First-principles data

crystal; space group; system; experiment; functional; net moment [μB/atom]
PbCaFeTaO6; F-43m; at 12 GPa; -; LDA+U; 0.50
MnGeS2; C2/m; -0.5% biaxial strain in the (001) plane; -; LDA (VWN)+U; 0.00
ordered NdAl0.5Ga0.5O3; R-3, rhombohedral; biaxially strained by -1.5% in the (0001) plane; -; GGA-PBEsol; 0.60
FeCoPtNi; Pmmm, orthorhombic; [010] axis strained uniaxially by +1%; unstrained FeCoPtNi (alloy, Fm-3m): saturation moment per atom 1.452 μB (50 K, isothermal magnetization); GGA-PBEsol; 1.38
EuAl2Si2; P-3m1; -; saturation moment per atom 1.4 μB (single crystal, in a saturating field, 2 K, SQUID magnetisation); r2SCAN+rVV10; 1.38
CoNiAl; I4mm, tetragonal; [110] axis strained uniaxially by +3%; -; GGA-PBE; 0.40
NiFe; C2/m, monoclinic; biaxially strained by +0.75% in the (100) plane; unstrained Fe0.5Ni0.5 (alloy, Fm-3m): saturation moment per atom 1.65 μB (magnetisation); GGA-PBEsol; 1.64
Co4B3; C2/c, monoclinic; [010] axis strained uniaxially by -1.5%; -; GGA-PBEsol; 0.15